formula & symmetry & functional & remark & ΔH$_{f}$ [eV/atom] & measured \\
\hline
Na3Li5S4 & Pm & HSE06 & - & -1.27 & - \\
Al$_{3}$Pb & Pm-3m & PET-OMAD-S (machine-learned potential) & - & 0.28 & - \\
BaMg$_{2}$PtSi & I4mm & r2SCAN-L & - & -0.61 & - \\
Ti$_{2}$Ga & P6$_{3}$/mmc & LDA & - & -0.47 & formation enthalpy -117 kJ/mol (give or take 0.015, by high-temperature direct synthesis calorimetry) \\
Zr$_{3}$O & P6$_{3}$22 & optB86b-vdW & doubtful: it includes the strain energy of another functional's geometry & -1.52 & - \\
LaAgGa$_{2}$ & R-3m & r2SCAN+SOC & doubtful: it includes the strain energy of another functional's geometry & -0.52 & - \\
Cd2Zn2S3Te & R3m & LAK & doubtful: it includes the strain energy of another functional's geometry & -0.82 & - \\
Si2SeS3 & P21 & LDA & - & -0.66 & - \\